DFT results

According to r2SCAN meta-GGA, triclinic MoNaO2 (P-1, no. 2) has a lattice constant a of 5.773 Å, a lattice constant b of 5.837 Å and a lattice constant c of 6.619 Å. According to r2SCAN meta-GGA, a W-for-Ge substitution (W_Ge) in pyrite-type GeN2 (1 of 8 replaced) has a lattice constant a of 4.729 Å, a mean distance from the doped site to its 6 nearest neighbours of 2.076 Å and a change in volume per atom of 3.290 %. At the r2SCAN meta-GGA level, In3AlP2As2 (Cmm2) shows a lattice constant a of 8.315 Å, a lattice constant b of 8.345 Å, a lattice constant c of 5.894 Å, a density of 4.736 g/cm³, a mean distance to the nearest neighbour of 2.481 Å and a mean distance from As to its 4 nearest neighbours of 2.581 Å. At the r2SCAN meta-GGA level, Li substituting for Pd (site 3 of 3) in Pd5Au2Cu (Pbam) (1 in 20) shows a lattice constant a of 5.563 Å, a lattice constant b of 11.10 Å, a lattice constant c of 3.910 Å, a mean distance from the doped site to its 12 nearest neighbours of 2.754 Å and a change in volume per atom of -0.511 %. At the r2SCAN meta-GGA level, Sn substituting for Al (site 3 of 3) in GaAlAs2 (P3m1) (1 in 9) shows a lattice constant a of 4.028 Å, a lattice constant c of 19.86 Å, a mean distance from the doped site to its 4 nearest neighbours of 2.670 Å and a change in volume per atom of 1.933 %. According to r²SCAN+D3(BJ), an In-for-Sn substitution (In_Sn) (next to 6 S) in monoclinic S6Se4Sn5 (Cm, no. 8) (1 of 10 replaced) has a lattice constant a of 13.43 Å, a lattice constant b of 3.735 Å, a mean distance from the doped site to its 6 nearest neighbours of 2.630 Å and a change in volume per atom of -2.090 %. According to r2SCAN meta-GGA, tetragonal Ba2IrO4 (I4/mmm, no. 139) has a lattice constant a of 4.023 Å, a lattice constant c of 13.35 Å, a density of 8.160 g/cm³, a mean distance to the nearest neighbour of 2.216 Å and a shortest distance between two atoms of 2.011 Å. Experiment gives it a = 4.03, c = 13.333 Å (K2NiF4-type layered perovskite, tetragonal). According to r2SCAN meta-GGA, a Pb-for-Ge substitution (Pb_Ge) in A15 Cr3Ge (1 of 8 replaced) has a lattice constant a of 4.585 Å, a mean distance from the doped site to its 12 nearest neighbours of 2.666 Å and a change in volume per atom of 2.558 %. At the r2SCAN meta-GGA level, a Sn-for-In substitution (Sn_In) in inverse perovskite InNSc3 (1 of 7 replaced) shows a lattice constant a of 4.453 Å, a mean distance from the doped site to its 12 nearest neighbours of 3.152 Å and a change in volume per atom of -0.120 %. According to r2SCAN meta-GGA, Ti8Ta (I4/mmm) has a lattice constant a of 8.760 Å, a lattice constant c of 4.091 Å, a density of 5.965 g/cm³, a mean distance to the nearest neighbour of 2.898 Å and a shortest distance between two atoms of 2.894 Å. At the r2SCAN meta-GGA level, a Se-for-Ru substitution (Se_Ru) in FeSi-type GeRu (1 of 16 replaced) shows a lattice constant a of 4.885 Å, a mean distance from the doped site to its 13 nearest neighbours of 2.861 Å and a change in volume per atom of 1.901 %. According to DFT (PBEsol), a Fe-for-Co substitution (Fe_Co) in orthorhombic Co2PtY5 (Fmmm, no. 69) (1 of 8 replaced) has a lattice constant a of 10.05 Å, a lattice constant b of 9.964 Å, a lattice constant c of 14.08 Å, a mean distance from the doped site to its nearest neighbour of 2.171 Å and a change in volume per atom of 0.060 %. At the DFT (PBEsol) level, Sr3ZnIn (Cmcm) shows a lattice constant a of 5.645 Å, a lattice constant b of 21.65 Å, a lattice constant c of 5.638 Å, a density of 4.271 g/cm³, a mean distance to the nearest neighbour of 3.368 Å and a shortest distance between two atoms of 3.350 Å. At the r2SCAN meta-GGA level, trigonal C4Hf2SiTi (P3m1, no. 156) shows a lattice constant a of 3.404 Å and a lattice constant c of 11.01 Å. At the r2SCAN meta-GGA level, an Au-for-Pd substitution (Au_Pd) (site 3 of 5) in tetragonal InPd12Zr3 (P4/mmm, no. 123) (1 of 24 replaced) shows a lattice constant a of 4.015 Å, a lattice constant c of 15.94 Å, a mean distance from the doped site to its 12 nearest neighbours of 2.830 Å and a change in volume per atom of 0.505 %. According to r2SCAN meta-GGA, a Sn-for-Bi substitution (Sn_Bi) in rhombohedral BiCa2O6Ta (R-3, no. 148) (1 of 4 replaced) has a lattice constant a of 5.836 Å, a lattice constant c of 14.09 Å, a mean distance from the doped site to its 6 nearest neighbours of 2.260 Å and a change in volume per atom of -1.545 %. At the r2SCAN meta-GGA level, Mg2Pb2S3Se (Pm) shows a lattice constant a of 6.875 Å, a lattice constant b of 3.969 Å and a lattice constant c of 7.061 Å. According to r2SCAN meta-GGA, monoclinic Ag4GaSn (C2/m, no. 12) has a lattice constant a of 7.159 Å, a lattice constant b of 17.60 Å and a lattice constant c of 4.761 Å. According to r²SCAN+rVV10, monoclinic CoS3V (P2_1/m, no. 11) has a lattice constant a of 5.934 Å, a lattice constant b of 3.268 Å and a lattice constant c of 7.958 Å. At the r2SCAN meta-GGA level, a Zn-for-Fe substitution (Zn_Fe) in cubic FeV3 (Pm-3n, no. 223) (1 of 8 replaced) shows a lattice constant a of 4.631 Å, a mean distance from the doped site to its 12 nearest neighbours of 2.644 Å and a change in volume per atom of 1.034 %. According to r2SCAN meta-GGA, an As-for-O substitution (As_O) in rutile stannic oxide (P4_2/mnm, no. 136) (with 6.25% arsenic) has a lattice constant a of 4.882 Å, a lattice constant c of 3.258 Å, a mean distance from the doped site to its 3 nearest neighbours of 2.443 Å and a change in volume per atom of 6.981 %. According to r2SCAN meta-GGA, a Zr-for-Ti substitution (Zr_Ti) in tetragonal GaIr4TiZn2 (P4/mmm, no. 123) (1 of 4 replaced) has a lattice constant a of 4.285 Å, a lattice constant c of 6.107 Å, a mean distance from the doped site to its 8 nearest neighbours of 2.703 Å and a change in volume per atom of 1.424 %. According to r²SCAN+D3(BJ), a Zr-for-Bi substitution (Zr_Bi) (6-fold site) in orthorhombic BiSbTe3 (Pmn2_1, no. 31) (1 of 8 replaced) has a lattice constant a of 4.333 Å, a lattice constant b of 12.74 Å, a lattice constant c of 12.15 Å, a mean distance from the doped site to its 6 nearest neighbours of 3.005 Å and a change in volume per atom of -2.187 %. At the r2SCAN meta-GGA level, As substituting for S (next to 1 Ag, 1 Ge and 2 Rh) in AgRhGeS4 (Imma) (1 in 16) shows a lattice constant a of 7.207 Å, a lattice constant b of 7.329 Å, a lattice constant c of 10.08 Å, a mean distance from the doped site to its 4 nearest neighbours of 2.464 Å and a change in volume per atom of 1.077 %.